Within r2SCAN meta-GGA, monoclinic H8NC3Cl (space group P2_1/c) ([010] axis strained uniaxially by -1.2%) is found to have a V/N of 9 Å³ per atom. As measured, unstrained H8NC3Cl (P21/c) has a volume of 9.42 Å³/atom (296 K, diffraction).
Within PBEsol+DMFT, monoclinic Al6CoCu3Ni2 (space group Pm) is found to have a theoretical E_gap of 0.0 eV.
TaO2 (space group I41/a) was studied in DFT (PBEsol), where its directional harmonic mean hole mass ⟨1/m_h*⟩⁻¹ equals 1.611 m_0 and its maximum zone-centre vibrational frequency of the computational cell equals 768.1 cm^-1.
cubic AlCaIrZr (space group F-43m) was studied in mTASK, where its m_e* equals 0.30 m_0.
rhombohedral B2KO6Sb (space group R-3) was studied in DFT (PBEsol) (remark: without LO-TO splitting), where its highest phonon wavenumber at q = 0 (without LO–TO splitting) equals 1223 cm^-1.
Within DFT (PBEsol), monoclinic ordered RbTe0.75Se0.25 (space group Pm) (remark: doubtful) is found to have a m_e* of 0.68 m_0.
Within DFT (PBEsol), monoclinic Ca2Ga3GeN4Sr2 (space group Pm) is found to have an electronic density of states near the Fermi level (within about 0.4 eV) of 0.175 states/eV per atom.
monoclinic LuNbS4 (space group C2/c) was studied in DFT (PBEsol), where its V/N equals 20 Å³ per atom.
Within r²SCAN-L, orthorhombic ordered Mg0.25Cd0.75TiBi (space group Amm2) (remark: doubtful) is found to have an electronic density of states near the Fermi level (within about 0.4 eV) of 0.620 states/eV per atom.
Within OFR2, trigonal Au2CoIn2 (space group P3m1) is found to have a magnetization M of 0.2 Bohr magnetons per atom.
Within DFT (PBEsol), hexagonal CsCdCO3H (space group P-6m2) is found to have a m_e* of 0.32 m_0.
orthorhombic As3CsMgZn3 (space group Pmm2) was studied in PET-MAD-S 1.6 (machine-learned potential), where its V/N equals 24 Å³ per atom.
tetragonal CoFe5Ni3Pt (space group P4mm) was studied in MACE-MPA-0 (machine-learned potential), where its V/N equals 12 Å³ per atom.
Within r2SCAN meta-GGA, tetragonal CrHf8 (space group I4/mmm) is found to have a V/N of 21 Å³ per atom.
Within HSE06+BSE, rhombohedral La2O6SrZr (space group R-3) (remark: doubtful) is found to have a binding energy of the lowest zero-momentum exciton of 0.825 eV, a spectral position of the lowest-energy bright exciton of 5.006 eV and an index of refraction n at a wavelength of 589 nm accounting for electron-hole attraction of 2.143.
cubic tungsten dioxide (space group Fm-3m) was studied in rMS-RPBEl, where its V/N equals 10 Å³ per atom. In the lab, WO2 (P21/c) shows a volume of 11.09 Å³/atom (diffraction).
Within DFT (PBEsol), cubic AuCl6Cs2Ir (space group Fm-3m) is found to have a ΔH_f of -1.0 eV/atom.
CuMo8 (space group I4/mmm) was studied in DFT-LDA, where its electronic density of states near the Fermi level (within about 0.2 eV) equals 0.795 states/eV per atom.
tetragonal CuPt6Zr (space group P4/mmm) (under an applied pressure of 4 GPa) was studied in r2SCAN meta-GGA, where its V/N equals 15 Å³ per atom.
Within r2SCAN meta-GGA, tetragonal BaCdSb2 (space group P4/nmm) is found to have a ρ_calc of 6.292 g cm⁻³, a mean nearest-neighbor separation of 3.178 angstrom, a lattice parameter along the a axis of 4.575 angstrom, a c of 12.44 angstrom and a mean Cd-site bond distance (CN = 4) of 2.938 angstrom. Experimentally, BaCdSb2 (SrZnBi2 type, I4/mmm) has a density of 6.56 g/cm³ (single crystal, X-ray density, X-ray diffraction).
Within r2SCAN meta-GGA, monoclinic Mo5Ru (space group C2/m) is found to have a ΔH_f of 0.3 eV/atom.
Within r2SCAN meta-GGA, Cs3RhF6 (space group C2/m) (-1% uniaxial strain along [010]) is found to have a distance from Rh to its farthest first-shell neighbor of 1.997 angstrom and a mean ε_trans of 0.370 %.
Within LMBJ, orthorhombic O3PbPt (space group Cmcm) (cell parameters taken from BaPtO3) is found to have a theoretical lowest direct band-gap energy E_dir of 1.079 eV.
Within OFR2, Mg2Al (space group C2/c) is found to have a ΔH_f of 0.0 eV/atom.
rhombohedral S4VW (space group R3m) was studied in TASK, where its electronic density of states near the Fermi level (within about 0.2 eV) equals 0.153 states/eV per atom, its spin polarization near the Fermi level equals -50.51 % and its maximum site-projected spin moment equals 1.181 μ_B.
corundum-type titanium(III) oxide (space group R-3c) ([1-100] axis strained uniaxially by +3%) was studied in PBEsol+DMFT, where its largest long-lived d-shell local moment in the paramagnetic state equals 0.158 μ_B, its max. d-shell μ_inst equals 1.325 μ_B and its m*/m_band equals 1.356.
Within DFT-LDA, orthorhombic C6H2I2N2O (space group P2_12_12_1) (remark: doubtful: it includes the strain energy of another functional's geometry) is found to have a ΔH_f of 0.1 eV/atom.
orthorhombic HfMn2O8W (space group Cmmm) was studied in HSE06 hybrid DFT, where its theoretical E_gap equals 2.1 eV.
trigonal Ba3MgS9Ta2 (space group P-3m1) was studied in DFT (PBEsol), where its theoretical lowest direct band-gap energy E_dir equals 0.584 eV.
trigonal Se2Te4V3 (space group P3m1) was studied in HSE06+D3(BJ), where its magnetization M equals 0.3 Bohr magnetons per atom.
rhombohedral CMoNTi (space group R3m) (cell parameters taken from ZrMoCN) was studied in r2SCAN meta-GGA, where its mean nearest-neighbor separation equals 2.205 angstrom and its mean Ti-site bond distance (CN = 6) equals 2.228 angstrom.
Within r2SCAN meta-GGA, Zr3TiSe8 (space group Immm) is found to have a configurational energy (Cmmm ordering taken as zero) of 1.063 meV/atom.